Computed values

Formula & Space group & System & Functional & Remark & Result & measured \\
\hline
MnRh$_2$Lu & Fm$\bar{3}$m, no. 225 & using the MnRh$_2$Ti cell parameters & PET-OMat-S (machine-learned potential) & - & G$_{Hill}$ 84.18 GPa; polycrystalline Young's modulus (Hill) 228.5 GPa; elastic constant C$_{11}$ 346.4 GPa; elastic constant C$_{12}$ 226.3 GPa; elastic constant C$_{44}$ 105.6 GPa; Poisson's ratio ν$_H$ in the Hill approximation 0.357 & - \\
ScTeCl & - & nanosheet, uniaxial strain of +3.6% in the sheet plane, transverse to the shortest primitive vector & GGA-PBEsol & - & ionisation energy 6.9 eV & - \\
elpasolite Cs$_2$NaInCl$_6$ & - & - & GGA-PBEsol & without LO-TO splitting & maximum zone-center phonon frequency (no LO-TO splitting) 285 cm^-1 & highest zone-centre phonon 292 cm⁻¹ (powder, Raman spectroscopy) \\
In$_2$Ga$_2$Se$_3$Te & R3m, no. 160 & - & optB88-vdW & doubtful: it includes the strain energy of another functional's geometry & E$_f$ -0.5 eV per atom & - \\
BiNb$_2$Ge$_2$Sb & P4mm, no. 99 & - & LDA & - & electronic density of states near the Fermi level (within about 0.2 eV) 0.282 states/eV per atom & - \\
ZnSnO$_3$ & R3m, no. 160 & - & SevenNet-l3i5+D3(BJ) (machine-learned potential) & - & lowest zone-center optical phonon frequency (negative if imaginary) 114.2 cm^-1 & - \\
LiBiO$_3$ & R$\bar{3}$c, no. 167 & - & LDA (VWN) & doubtful & harmonic average of the effective mass of holes over crystal directions 2.957 m0 & - \\
Mg$_2$TiSnO$_6$ & R3, no. 146 & - & GGA-PBEsol & without LO-TO splitting & maximum zone-center phonon frequency (no LO-TO splitting) 670 cm^-1 & - \\
Ga$_2$AlSbAs$_2$ & P3m1, no. 156 & - & PET-OMAD-S (machine-learned potential) & - & V/N 25 Å³ per atom & - \\
Ge2BiScS5 & P3m1 & - & GW (G0W0 from PBE) & - & calculated direct band gap 1.186 eV & - \\
Ga$_2$AlAs$_3$ & Cm, no. 8 & - & GGA-PBE & - & energy relative to the Cm ordering with 44% unlike pairs -0.541 meV/atom & - \\
NbN & Fm-3m & - & GGA-PBE & - & V/N 11 Å³ per atom & volume 10.50 Å³/atom (diffraction) \\